Simulation summary

When PtRhCuAl (#131) is calculated with DFT-r2SCAN, the phonon-limited resistivity at 300 K is 9.9 μΩ cm.
We ran WC on CaZrGa (#129) and found that its volume is 24.8 Å³ per atom.
We ran optPBE-vdW on Pb2CdSnTe4 (P4mm) (-2.4% biaxial strain in the (110) plane, other dimensions held) and found that its density of states within about 0.2 eV of the Fermi level is 0.114 states/eV per atom, its energy relative to the unstrained cell is 14.52 meV/atom and its mean in-plane stress, positive in tension is -3.016 GPa.
We ran DFT-PBEsol on BiCuOS (P4/nmm) and found that its density is 8.520 g/cm³, its mean distance to the nearest neighbour is 2.340 Å, its lattice constant a is 3.838 Å, its lattice constant c is 8.482 Å and its mean distance from the Bi site to its 4 nearest neighbours is 2.307 Å. In the lab, it shows a = 3.868, c = 8.559 Å (tetragonal ZrCuSiAs type, 300 K, powder XRD).
When ordered BaGaTa0.5Nb0.5O5 (#2) ((001) biaxial strain, ε = -1.2%) is calculated with DFT-r2SCAN, the volume is 14.0 Å³ per atom.
When Pt3InSb (#187) is calculated with DFT-HSE06 (remark: doubtful: the cell is unstable against strain in DFT), the elastic constant C11 is 175.1 GPa, the elastic constant C12 is 216.8 GPa, the elastic constant C13 is 93.98 GPa, the elastic constant C33 is 291.4 GPa and the elastic constant C44 is 21.89 GPa.
When Al6P4AsSb (P3m1) is calculated with DFT-PBEsol (remark: doubtful), the lattice thermal conductivity along the c axis at 300 K is 7.515 W/(m K).
When Ca2AgGa (Fm-3m) is calculated with DFT-r2SCAN, the electron-phonon coupling constant λ is 0.446 and the electrons' mean free path at 300 K is 6.472 nm.